Calculated properties

| Formula | Symmetry | Case | observed | Method | Mean atomic volume [A^3/atom] |
|---|---|---|---|---|---|
| Cs2CdZnF6 | P4/mmm | P4/mmm order with 33% unlike pairs | - | GGA-PBEsol | 16.4 |
| C6H3F3 | C2/c | at 1.5 GPa | C6H3F3 (C2/c) at ambient pressure: volume 11.65 Å³/atom (233 K, diffraction) | r2SCAN+D3(BJ) | 9.7 |
| tetragonal Al4 Si1 Sn1 Te2 | #82 | +1% biaxial strain in the (001) plane | - | HSE | 28.5 |
| Kr | P63/mmc | - | - | rVV10 | 42.0 |
| trigonal Mo3 S7 Te1 Zr1 | #156 | - | - | r2SCAN+D3(BJ) | 19.7 |
| cubic Ba1 Pb3 | #221 | - | - | SCAN | 32.9 |
| triclinic C2H5NO2 | #1 | at 4 GPa | C2H5NO2 (P1) at ambient pressure: volume 7.68 Å³/atom (100 K, diffraction) | r2SCAN+D3(BJ) | 6.7 |
| SiO2 | Fd-3m | - | volume 15.04 Å³/atom (diffraction) | GGA-PBEsol | 17.4 |
| hexagonal Au2 Ba1 | #191 | - | volume 27.44 Å³/atom (diffraction) | OFR2 | 27.4 |
| C14H24Sn2 | C2/m | - | - | PET-MAD-S 1.6+D3(BJ) (machine-learned potential) | 10.7 |
| tetragonal Ag1 Bi1 Sr2 | #123 | started as P4/mmm (form 2) | - | PET-OMAD-S (machine-learned potential) | 31.1 |
| tetragonal C1 Sc2 Sr4 | #141 | - | - | GGA-PBEsol | 34.5 |